First-principles data

With GGA-PBEsol, we obtain for FeSn5 in I4/mcm, tetragonal a volume of 23.1 Å³ per atom. With r²SCAN, we obtain for Sc3RhPd2Ga3 in P-62m, hexagonal a volume of 16.9 Å³ per atom. With GGA-PBEsol, we obtain for LiTaS3 in Pnma, orthorhombic ((010) biaxial strain, ε = +1%) a volume of 18.3 Å³ per atom. Calculations on quaternary Heusler MnFeCoGa in F-43m (+0.75% biaxial strain in the (001) plane) with MACE-MPA-0 (machine-learned potential) yield a volume of 11.9 Å³ per atom. Calculations on ZrTi4Ir in C2/m (+0.75% biaxial strain in the (001) plane) with r²SCAN yield a volume of 17.4 Å³ per atom. Calculations on Ba2Al2O5 in P4/mmm (at 5 GPa) with r²SCAN yield a volume of 12.9 Å³ per atom. Calculations on Hf3ZrPd4Ge4 in Pm, monoclinic ((001) biaxial strain, ε = +1%) with GGA-PBEsol yield a volume of 16.7 Å³ per atom. With GGA-PBEsol, we obtain for CrPt6Mn in P4/mmm a volume of 14.4 Å³ per atom. With r²SCAN, we obtain for Ti2PtCuAl2 in P-6m2, hexagonal (-0.8% uniaxial strain parallel to [1-100]) a volume of 14.9 Å³ per atom. With GGA-PBEsol, we obtain for V2Se3 in R-3c, rhombohedral a volume of 17.6 Å³ per atom. With HSE, we obtain for ScBi3Ru2O9 in C2/m, monoclinic (pressurized to 10 GPa) a volume of 12.3 Å³ per atom. Calculations on InAl3P4 in Amm2, orthorhombic with GGA-PBEsol yield a volume of 21.6 Å³ per atom. With r²SCAN, we obtain for pyrite-type PbO2 (+3% uniaxial strain parallel to [111]) a volume of 13.1 Å³ per atom. Experimentally, unstrained PbO2 (P42/mnm) has a volume of 13.88 Å³/atom (diffraction). With r2SCAN+SOC, we obtain for Ca2Ag2GaSn3 in Cm, monoclinic (pressurized to 0.5 GPa) a volume of 23.6 Å³ per atom. With r2SCAN+rVV10, we obtain for SrNiPt3S5O3 in Cm, monoclinic a volume of 19.6 Å³ per atom. With PET-OMAD-S+D3(BJ) (machine-learned potential), we obtain for beta-BeO ((001) biaxial strain, ε = +1%) a volume of 7.1 Å³ per atom. Experiment gives unstrained BeO (P42/mnm) a volume of 6.97 Å³/atom (diffraction). With r²SCAN, we obtain for CuCdGaS3 in Cm a volume of 20.7 Å³ per atom. With GGA-PBEsol, we obtain for CrCoFe6 in I4/mmm, tetragonal (remark: doubtful) a volume of 10.9 Å³ per atom. Calculations on Hf5Te4 in I4/m, tetragonal ((001) biaxial strain, ε = -0.5%) with GGA-PBEsol yield a volume of 23.3 Å³ per atom. With HSE, we obtain for Zr3TiS8 in Cmmm, orthorhombic a volume of 22.2 Å³ per atom. With r²SCAN, we obtain for SrCaIrAuIn4 in P1, triclinic ((001) biaxial strain, ε = +2%) a volume of 24.4 Å³ per atom. Calculations on FeGa3 in P4_2/mnm, tetragonal (+1.5% uniaxial strain parallel to [100]) with HSE yield a volume of 15.6 Å³ per atom. Experiment gives unstrained FeGa3 (P42/mnm) a volume of 16.12 Å³/atom (diffraction). With BEEF-vdW, we obtain for La2Sc3LuO9 in P3m1, trigonal a volume of 13.5 Å³ per atom. Calculations on Ga2Al4N3P3 in P3m1 with HSEsol yield a volume of 14.9 Å³ per atom.